| Formula | Space group | Case | lab value | Functional | Remark | Result |
|---|---|---|---|---|---|---|
| TaO2F | P42/mmc, #131 | -1.6% biaxial strain parallel to (100) | - | PBEsol | - | lattice parameter c 7.596 Å; volumetric mass density 6.605 g/cm3; mean NN distance 1.929 Å; smallest first-neighbour distance of tantalum 1.898 Å; maximum first-shell bond length around tantalum 1.977 Å; out-of-plane strain normal to (100) 0.201 % |
| HFeO2 | Pmn21, #31 | - | HFeO2 (goethite (α), Pnma): formation enthalpy = -559.3 kJ/mol (298 K) | LDA | - | formation enthalpy -1.55 eV atom⁻¹ |
| CuAuTe2 | R-3m | - | - | LDA (VWN) | - | electronic DOS in a window of about ±0.2 eV centered on the Fermi energy 0.483 states/eV per atom; mean Fermi velocity ⟨vF⟩ 8.565 10⁵ m/s |
| NbRu | P4/mmm | - | volume = 15.21 Å³/atom (diffraction) | PBEsol | - | V/N 15.4 Å^3/atom |
| Ga4NP3 | P-4m2 | +4.5% shear strain between [100] and [001] | - | r2SCAN | - | reciprocal of the direction-averaged inverse hole effective mass 0.236 m0; ΔE vs. the undeformed cell 8.905 meV/atom; shear stress component 3.578 GPa |
| HfNb2N3 | I4/mmm, #139 | +2% uniaxial strain parallel to [001] | - | WC | - | theoretical band-gap energy 0.00 eV |
| Cu4In3Sn | Pmm2, #25 | +1.2% uniaxial strain parallel to [001] | - | r2SCAN | - | a 3.497 Å; cell length b 4.084 Å; lattice parameter c 9.926 Å; volumetric mass density 8.403 g/cm3; mean NN distance 2.638 Å; smallest first-neighbour distance of tin 2.752 Å |
| SnGeSe2 | - | sheet, +1% equibiaxial in-plane strain | - | PBEsol | doubtful | EA 3.75 eV |
| GeSiO4 | Cmmm, #65 | +2% uniaxial strain parallel to [010] | - | PBEsol | - | maximum first-shell bond length around silicon 1.809 Å; strain averaged over the two transverse directions -0.154 % |
| monoclinic AlGaO3 | C2/m, #12 | - | AlGaO3 (alloy, R-3c): band gap = 6.45 eV (film, XPS energy-loss onset) | PBEsol | - | theoretical band-gap energy 3.31 eV |
| zinc-blende AlSb | - | - | band gap = 1.62 eV (zincblende) | revPBE | - | theoretical band-gap energy 1.24 eV |
| TaW7 | P2/m | - | - | PBEsol | - | electronic DOS in a window of about ±0.2 eV centered on the Fermi energy 0.403 states/eV per atom |